## zinc-blende InP (space group F-43m)
DFT-HSE06 results
calculated lowest direct band-gap energy E_dir: 1.048 eV
lab value: band gap = 1.3 eV (300 K)

## Pb4SnS2Te3 (space group C2/m), +0.5% biaxial strain in the (001) plane
DFT-HSE06 results
calculated lowest direct band-gap energy E_dir: 0.450 eV

## Bi2Se2Te, two-dimensional crystal, +1.5% in-plane biaxial strain
HSE06@PBE results
calculated lowest direct band-gap energy E_dir: 1.730 eV

## Sb2Te3, two-dimensional crystal, uniaxial strain of +0.8% parallel to the shortest primitive vector
HSE06@PBE results
calculated lowest direct band-gap energy E_dir: 1.156 eV

## Ga3PAs2 (space group P3m1), +2.25% shear strain between [0001] and [1-100]
HSE06@PBE results
calculated lowest direct band-gap energy E_dir: 1.241 eV

## rock-salt NaBr, at 6 GPa
DFT-HSE06 results
calculated lowest direct band-gap energy E_dir: 5.963 eV
lab value: NaBr (Fm-3m) at ambient pressure: optical gap = 6.7 eV (lowest absorption peak)

## trigonal ordered HfS1.5Se0.5 (space group P3m1), sheared by +3.38% between the [0001] and [11-20] axes
DFT-HSE06 results
calculated lowest direct band-gap energy E_dir: 2.211 eV

## AlN (space group P63/mmc), started as NiAs type
GW (G0W0@PBE) results
calculated lowest direct band-gap energy E_dir: 6.487 eV
lab value: AlN (F-43m): smallest direct gap = 5.93 eV (film, spectroscopic ellipsometry)

## tetragonal LaSi2TaO8 (space group I-4m2)
r2SCAN+D3(BJ)-ATM results
calculated lowest direct band-gap energy E_dir: 3.568 eV

## triclinic V4AgLuO12 (space group P-1)
PBE0 results
calculated lowest direct band-gap energy E_dir: 3.495 eV

## w-BN (space group P63mc), +0.75% biaxial strain in the (0001) plane
DFT-PBEsol results
calculated lowest direct band-gap energy E_dir: 8.154 eV
lab value: BN (hexagonal layered, P63/mmc): smallest direct gap = 6.36 eV (film, 300 K, photocurrent excitation spectroscopy)

## orthorhombic MgSiO3 perovskite
DFT-PBEsol results
calculated lowest direct band-gap energy E_dir: 5.887 eV
lab value: MgSiO3 (enstatite, Pbca): band gap = 8.8 eV (300 K, normal-incidence specular reflectance)

## 2H-WSe2 (space group P63/mmc)
r2SCAN+rVV10 results
calculated lowest direct band-gap energy E_dir: 1.685 eV
lab value: smallest direct gap = 1.62 eV (spectroscopic ellipsometry)

## ScGaAl6N8 (space group C2/m), +1.5% biaxial strain in the (100) plane, other dimensions held
DFT-PBEsol results
calculated lowest direct band-gap energy E_dir: 2.777 eV

## rhombohedral ordered Mg0.5Zn0.5O (space group R3m), at 8 GPa
DFT-PBE results
calculated lowest direct band-gap energy E_dir: 1.857 eV
lab value: Mg0.5Zn0.5O (alloy, P63mc): band gap = 4.5 eV (film)

## tetragonal CuLaOTe (space group P4/nmm)
DFT-HSE06 results
calculated lowest direct band-gap energy E_dir: 2.264 eV
lab value: band gap = 2.4 eV (powder, optical measurement)